Simulation summary

Hg2Mg3Se6Zn (No. 156) was studied in DFT-PBE, where its lowest optical phonon at the zone centre (negative if imaginary) equals 17.98 cm⁻¹.
matlockite-type ClFSr (+2.4% biaxial strain in the (001) plane, other dimensions held) was studied in DFT-PBEsol, where its lowest optical phonon at the zone centre (negative if imaginary) equals 100.2 cm⁻¹, its mean electronic relative permittivity equals 2.931, its long-wavelength refractive index (mean over directions) equals 1.712 and its birefringence (extraordinary less ordinary index) equals -0.016. Measurements on unstrained ClFSr (tetragonal, P4/nmm) find a refractive index of 1.651 (at 589 nm, in the basal plane). Measurements on unstrained ClFSr (P4/nmm) find an electronic permittivity of 2.71 (in the basal plane).